First-principles data

With HSE06+D3, we obtain for HOF (P212121, No. 19) (remark: doubtful: two programs disagree under rVV10) a volume per atom of 10.0 A^3/atom.

Calculations on Au (Fm-3m) (+0.75% uniaxial strain along [111]) with DFT-PBEsol yield a volume per atom of 17.0 A^3/atom. When unstrained Au (Fm-3m) is measured, the volume is 16.88 Å³/atom (293 K, diffraction).

Calculations on B2CSe (I-42d, No. 122) with DFT-PBEsol yield a volume per atom of 9.7 A^3/atom.

With DFT-PBEsol, we obtain for MgZn2O3 (I-4m2, No. 119) (-2.25% biaxial strain parallel to (110)) a volume per atom of 11.7 A^3/atom.

Calculations on SnO2 (Pbca, No. 61) (+1% biaxial strain parallel to (001)) with hybrid DFT (HSE06) yield a volume per atom of 11.0 A^3/atom. Experiment gives unstrained SnO2 (P42/mnm) a volume of 11.92 Å³/atom (diffraction).

Calculations on In2Te (C2/m) with DFT-PBEsol yield a volume per atom of 29.4 A^3/atom.

Calculations on MoRu7 (P-6m2) with DFT-PBEsol yield a volume per atom of 13.6 A^3/atom.

With hybrid DFT (HSE06), we obtain for SnGeO4 (Pmmm, No. 47) a volume per atom of 10.7 A^3/atom.

Calculations on CoMn (Pm-3m) with HSE12 (remark: doubtful) yield a volume per atom of 14.5 A^3/atom.

Calculations on HfZrTiS6 (P312, No. 149) with rVV10 yield a volume per atom of 21.8 A^3/atom.

With r2SCAN+D3(BJ), we obtain for Zn4S3Se (P-4m2, No. 115) a volume per atom of 20.0 A^3/atom.

With CHGNet 0.3.0 (machine-learned potential), we obtain for CoAsS (Pmn21) a volume per atom of 14.8 A^3/atom. Experimentally, CoAsS (Pca21) has a volume of 14.49 Å³/atom (diffraction).

Calculations on GaAl4N5 (I4/m) (at 4 GPa) with r2SCAN+D4 yield a volume per atom of 8.3 A^3/atom.

Calculations on GeSi7 (P-4m2) (+3% biaxial strain in the (001) plane) with DFT (r2SCAN) yield a volume per atom of 21.2 A^3/atom.

Calculations on gamma-InSe (R3m, No. 160) (-1.2% biaxial strain parallel to (0001)) with PET-OMat-S+D3(BJ) (machine-learned potential) yield a volume per atom of 28.9 A^3/atom.

With DFT (r2SCAN), we obtain for L12 Pd3Sn (Pm-3m, No. 221) (-1.5% biaxial strain parallel to (111)) a volume per atom of 15.7 A^3/atom. Measurements on unstrained Pd3Sn (Pm-3m) find a volume of 15.71 Å³/atom (diffraction).

With DFT (r2SCAN), we obtain for AuAsTe4 (C2/m) a volume per atom of 27.0 A^3/atom.

Calculations on anatase HfO2 with optB88-vdW yield a volume per atom of 14.2 A^3/atom. When HfO2 (P21/c) is measured, the volume is 11.53 Å³/atom (diffraction).

With PET-OMat-S+D3(BJ) (machine-learned potential), we obtain for Cd3Se2Te (C2) a volume per atom of 26.7 A^3/atom.

Calculations on Ti2AgAl3 (P3m1, No. 156) with DFT (r2SCAN) yield a volume per atom of 16.7 A^3/atom.

With DFT-PBEsol, we obtain for InGa6P7 (I-4m2, No. 119) a volume per atom of 20.8 A^3/atom.

With DFT (r2SCAN), we obtain for Pb2Ge3 (Imma, No. 74) a volume per atom of 30.0 A^3/atom.

Calculations on AgCuCdSiS4 (I-4) with PET-MAD-S 1.6+D3(BJ) (machine-learned potential) yield a volume per atom of 20.2 A^3/atom.

With DFT-PBEsol, we obtain for Ba2Sr2AsSbCl2 (P2/m, No. 10) a volume per atom of 34.6 A^3/atom.

Calculations on Ba4SbP (Cmcm) with DFT (r2SCAN) yield a volume per atom of 39.9 A^3/atom.

Calculations on Cu2TeI2Br4 (P-1, No. 2) with vdW-DF2 yield a volume per atom of 35.1 A^3/atom.

With DFT (r2SCAN), we obtain for Co3NiSi8 (Pm-3m, No. 221) (+1.5% biaxial strain parallel to (110)) a volume per atom of 12.8 A^3/atom.

Calculations on In3GaN4 (I-42m) (+1% biaxial strain in the (001) plane) with DFT (r2SCAN) yield a volume per atom of 14.6 A^3/atom.

With DFT (r2SCAN), we obtain for Pb2MgSnSe4 (P2/m, No. 10) (+1.5% [010] uniaxial strain) a volume per atom of 26.9 A^3/atom.

With r2SCAN+D3(BJ), we obtain for β-GaSe (P63/mmc, No. 194) (+1% biaxial strain parallel to (10-10)) a volume per atom of 25.0 A^3/atom. In the lab, unstrained GaSe (P63/mmc) shows a volume of 24.24 Å³/atom (diffraction).

Calculations on ScAlPAs (R3m, No. 160) (-1% biaxial strain parallel to (11-20)) with MS-B86bl yield a volume per atom of 24.8 A^3/atom.

Calculations on Na2ZnGeS3Te (Cm) with r2SCAN+SOC yield a volume per atom of 24.1 A^3/atom.